First-principles data

At the hybrid DFT (HSE06) level, rhombohedral B4AlP3As2 [R3m, No. 160] shows a calculated Eg of 0.8 eV.

According to DFT (LDA), rhombohedral MgBa2N6C6O6 [R-3, No. 148] has a calculated Eg of 4.2 eV.

According to HSE06+D3(BJ), MoOBr4 [P1] has a calculated Eg of 1.3 eV.

In the lab, Ga0.25Al0.75N (alloy, wurtzite, P63mc) shows a band gap of 5.25 eV (film, 300 K, deep-UV photoluminescence). According to hybrid DFT (HSE06), rhombohedral ordered Ga0.25Al0.75N [R3m, No. 160] (ε_biax = -2% in the (0001) plane) has a calculated Eg of 4.0 eV.

According to DFT (r2SCAN), orthorhombic SnCdS2 [Amm2, No. 38] (cell parameters taken from PbSnS2) has a calculated Eg of 0.0 eV.

According to hybrid DFT (HSE06), HgZn3TeSe3 [Pm] has a calculated Eg of 1.3 eV.

According to hybrid DFT (HSE06), Mg3ZnSi2O8 [Cm] (+1% uniaxial strain along [001]) has a calculated Eg of 5.6 eV.

At the SCAN+rVV10 level, hexagonal ZnPbSSe [P63mc, No. 186] (at 1 gigapascals) shows a calculated Eg of 0.7 eV.

According to hybrid DFT (HSE06), hexagonal Rh6AlSi4 [P-6m2, No. 187] has a calculated Eg of 0.0 eV.

At the DFT-PBEsol level, tetragonal HgTa8 [I4/mmm, No. 139] shows a calculated Eg of 0.0 eV.

According to hybrid DFT (HSE06), tetragonal SnCo2Mn [P4/mmm, No. 123] has a calculated Eg of 0.0 eV.

According to r²SCAN+rVV10, orthorhombic YSO [Cmce, No. 64] has a calculated Eg of 1.5 eV.

In experiments on Cd0.5Zn0.5Se (alloy, F-43m), the band gap is 2.1 eV (experimental value quoted from Adachi's 2009 compilation). At the HISS level, hexagonal ordered Cd0.5Zn0.5Se [P63mc, No. 186] shows a calculated Eg of 2.1 eV.

At the WC level, monoclinic AuAsTe4 [C2/m, No. 12] (+0.75% uniaxial strain parallel to [100]) shows a calculated Eg of 0.0 eV.

According to HSE06+D3(BJ), rhombohedral GeBiTe3 [R-3, No. 148] (cell parameters taken from GeSbTe3) has a calculated Eg of 0.6 eV.

At the hybrid DFT (HSE06) level, hexagonal Hg3S2Te [P63mc, No. 186] shows a calculated Eg of 0.0 eV.